With mBEEF, we obtain for tetragonal ordered HgGe0.5Si0.5As2 (I-4, tetragonal) a volume of 24.5 Å³ per atom.
With optPBE-vdW, we obtain for orthorhombic Ag2AlF5 (Immm, orthorhombic) a volume of 13.6 Å³ per atom.
Calculations on trigonal KLiMgTe2 (P3m1, trigonal) with HSE06 yield a formation energy of -1.17 eV per atom.
With LDA, we obtain for L12 yttrium trialuminide (remark: doubtful: it includes the strain energy of another functional's geometry) an energy relative to the P63/mmc structure of -3.49 meV/atom.
Calculations on hexagonal Y3PdAl3Ge2 (P-62m, hexagonal) with LDA yield a density of states within about 0.2 eV of the Fermi level of 0.436 states/eV per atom.
With MS-PBEl, we obtain for Na3H2At (I4/mmm) a formation energy of -0.58 eV per atom.
Calculations on orthorhombic ordered Cd0.2Zn0.8Se0.8Te0.2 (Imm2, orthorhombic) with Stillinger-Weber (force field) yield a shear modulus (Hill average) of 28.00 GPa, a Young's modulus (Hill average) of 73.49 GPa, a Poisson's ratio (Hill average) of 0.312, a longitudinal speed of sound in a polycrystal of 4.331 km/s, a transverse speed of sound in a polycrystal of 2.263 km/s and an elastic Debye temperature of 258.4 K.
With LDA, we obtain for Ti6Cd2Cu (Fmmm) (+2.25% uniaxial strain along [010], other dimensions held) a calculated band gap of 0.00 eV.
Calculations on tetragonal TiNbAu (P4/nmm, tetragonal) with rev-vdW-DF2 yield a volume of 17.2 Å³ per atom.
With PET-OMAD-S (machine-learned potential), we obtain for LaRhGa6 (P4/mmm) a lowest optical phonon at the zone centre (negative if imaginary) of 36.60 cm⁻¹.
With PBEsol, we obtain for rhombohedral BaSrZnAl (R3m, rhombohedral) a lowest optical phonon at the zone centre (negative if imaginary) of 54.71 cm⁻¹, a resistivity from phonons at 300 K (in the basal plane) of 99.46 μΩ cm, a resistivity from phonons at 300 K (along c) of 228.8 μΩ cm, an electron-phonon coupling constant λ of 0.648 and an electrons' mean free path at 300 K of 2.167 nm.
Calculations on orthorhombic ordered ZrIn0.5Al0.5 (Cmmm, orthorhombic) with PBEsol yield a Poisson's ratio (Hill average) of 0.285, a longitudinal speed of sound in a polycrystal of 5.185 km/s, a transverse speed of sound in a polycrystal of 2.842 km/s and an elastic Debye temperature of 347.1 K.
Calculations on tetragonal Ba2ScO3F (P4/nmm, tetragonal) (under uniaxial strain of -1.6% in the [001] direction) with r2SCAN yield a volume of 16.6 Å³ per atom.
Experimentally, unstrained ZnS (F-43m) has a volume of 20.51 Å³/atom (diffraction). Calculations on zincblende zinc(II) sulfide (under uniaxial strain of -1% in the [001] direction) with r2SCAN+D4 yield a volume of 19.3 Å³ per atom.
Calculations on Zr2S3Te (Pm) with r2SCAN+D3(BJ) yield a lowest optical phonon at the zone centre (negative if imaginary) of 71.90 cm⁻¹.
In the lab, Ti (P63/mmc) shows a volume of 17.64 Å³/atom (diffraction). Calculations on omega-phase titanium with PBEsol yield a volume of 16.5 Å³ per atom.